We ran GGA-PBE on Zr₃BaO₆ in No. 123 and found that its density is 5.832 g/cm³, its mean distance to the nearest neighbour is 2.226 Å, its lattice constant a is 4.175 Å, its lattice constant c is 8.284 Å and its mean distance from the Zr site to its first shell of neighbours is 2.470 Å.
We ran GGA-PBEsol on Al₄YTb in No. 191 (under biaxial strain of +2.4% in the (11-20) plane, other dimensions fixed) and found that its mean distance to the nearest neighbour is 2.809 Å, its shortest distance from Tb to its first shell of neighbours is 3.161 Å and its longest distance from Tb to its first shell of neighbours is 3.544 Å.
We ran vdW-DF-C09 on alpha-AuO₂F₆ (P = 4.5 GPa) and found that its computed band gap is 0.0 eV.
When SnReSe2Te2 in Pm (at 3 GPa) is calculated with r2SCAN+rVV10, the volume is 24 Å³/atom.
We ran PET-OMAD-S (machine-learned potential) on AlIn₂YN₄ in No. 6 and found that its volume is 15 Å³/atom.
We ran GGA-PBEsol on MgZnO2 in Cm (-3% biaxial strain in the (001) plane) and found that its longest distance from O to its first shell of neighbours is 1.971 Å and its strain normal to the (001) plane is 3.037 %.
We ran GGA-PBEsol on Zr₅HfN₆ in No. 12 (under biaxial strain of +1.5% in the (010) plane, other dimensions fixed) and found that its density of states within about 0.4 eV of the Fermi level is 0.318 states/eV per atom, its energy relative to the unstrained cell is 9.892 meV/atom and its mean in-plane stress, positive in tension is 8.988 GPa.
We ran SevenNet-l3i5 (machine-learned potential) on ScBN₂ in No. 187 (remark: doubtful: it includes the strain energy of another functional's geometry) and found that its formation energy is 0.2 eV/atom.
We ran GGA-PBEsol on Al₂InScO₆ in No. 164 and found that its volume is 11 Å³/atom.
We ran GGA-PBEsol on ScMg₂PO₂ in No. 139 and found that its lattice constant a is 3.841 Å, its lattice constant c is 10.91 Å, its density is 3.229 g/cm³ and its mean distance to the nearest neighbour is 2.149 Å.
When BeLiAs in No. 129 is calculated with PET-OMat-S (machine-learned potential), the elastic constant C44 is 40.12 GPa, the Poisson's ratio (Hill average) is 0.221, the longitudinal speed of sound in a polycrystal is 5.754 km/s, the transverse speed of sound in a polycrystal is 3.443 km/s and the elastic Debye temperature is 465.3 K.
We ran r²SCAN on V5B2Si in I4/mcm (-1.6% biaxial strain in the (100) plane) and found that its lattice constant c is 10.54 Å, its density is 5.840 g/cm³, its mean distance to the nearest neighbour is 2.154 Å, its shortest distance from Si to its first shell of neighbours is 2.426 Å, its longest distance from Si to its first shell of neighbours is 2.634 Å and its strain normal to the (100) plane is 0.742 %. Experiment gives unstrained V5B2Si (I4/mcm) a = 5.81, c = 10.79 Å (diffraction).
We ran LDA on PtTiSe₄ in No. 10 and found that its volume is 20 Å³/atom.
When Sn₄GeSi₇ in No. 8 is calculated with PET-OMat-S (machine-learned potential), the volume is 25 Å³/atom.
When La2FeScO6 in R-3 (+3% uniaxial strain along [0001], other dimensions held) is calculated with WC, the largest spin moment on one atom is 3.987 μB.
We ran r2SCAN+rVV10 on manganous chloride in No. 12 and found that its shear modulus (Hill average) is 12.70 GPa, its Young's modulus (Hill average) is 32.47 GPa, its largest spin moment on one atom is 4.438 μB and its Poisson's ratio (Hill average) is 0.278.
We ran LDA on CdHgSSe in P3m1 and found that its lattice constant a is 4.181 Å, its lattice constant c is 6.848 Å, its density is 6.790 g/cm³, its mean distance to the nearest neighbour is 2.540 Å, its shortest distance from Se to its first shell of neighbours is 2.605 Å and its longest distance from Se to its first shell of neighbours is 2.618 Å.
When PdPt in No. 141 ([001], [110] shear strain component = +1.2%) is calculated with PET-OMAD-S (machine-learned potential), the energy relative to the unstrained cell is 0.491 meV/atom and the shear stress is 0.885 GPa.
When TiTa₂CN₂ in No. 8 is calculated with GGA-PBE, the volume is 11 Å³/atom.
When ordered MoS₁.₇₅Se₀.₂₅ in No. 156 (P = 2 GPa) is calculated with GFN1-xTB (tight binding) (remark: doubtful: it relaxed to a cell whose proportions differ from the given one's by over 8%), the volume is 18 Å³/atom.
We ran PET-OMat-S (machine-learned potential) on HfFeO₃ in No. 148 and found that its elastic constant C11 is 263.7 GPa, its elastic constant C12 is 161.6 GPa, its elastic constant C13 is 95.07 GPa, its elastic constant C33 is 179.7 GPa and its elastic constant C44 is 11.24 GPa.
We ran SCAN on scheelite-type zirconium orthogermanate and found that its computed smallest direct gap is 4.424 eV.
When gallium monoselenide in No. 194 is calculated with GGA-PBE, the computed band gap is 0.0 eV. As measured, GaSe (phase not stated) has a band gap of 2.09 eV (298 K).
We ran r2SCAN+D3(BJ) on moissanite-6H (carborundum) (relaxed from P63mc polymorph 1) and found that its energy relative to the Imm2 structure is -763.8 meV/atom.